{"formula": "GeBiSbTe4", "sg": "No. 166", "xc": "rVV10", "electron effective mass [m_e]": 0.13}
{"formula": "NiGa4", "sg": "I4/mmm", "xc": "DFT (PBE)", "density of states within about 0.2 eV of the Fermi level [states/eV per atom]": 0.439}
{"formula": "Mo2Co3Ni3", "sg": "No. 99", "xc": "SevenNet-0 (machine-learned potential)", "lowest optical phonon at the zone centre (negative if imaginary) [cm⁻¹]": 129.4}
{"formula": "δ-TiH2", "sg": "Fm-3m", "xc": "DFT (PBE)", "volume [Å³/atom]": 7.2, "observed": "volume 7.42 Å³/atom (diffraction)"}
{"formula": "Fe2Mo", "sg": "No. 194", "xc": "r²SCAN+rVV10", "remark": "doubtful: the average over energy may be far from the value at the Fermi level itself, and can even change the other way", "spin polarisation near the Fermi level [%]": -6.63}
{"formula": "Mn5Co4Pt", "sg": "P4/mmm", "xc": "PET-OMat-S (machine-learned potential)", "shear modulus (Hill average) [GPa]": 81.09, "Young's modulus (Hill average) [GPa]": 214.0, "elastic constant C11 [GPa]": 261.2, "elastic constant C12 [GPa]": 137.8, "elastic constant C13 [GPa]": 176.4, "elastic constant C33 [GPa]": 295.1}
{"formula": "RuNbSe4", "sg": "No. 187", "xc": "DFT-LDA", "remark": "doubtful: it includes the strain energy of another functional's geometry", "formation energy [eV/atom]": -0.51}
{"formula": "Be2NiCdAl2", "sg": "Pm", "case": "at 12 GPa", "xc": "DFT (PBE)", "volume [Å³/atom]": 12.9}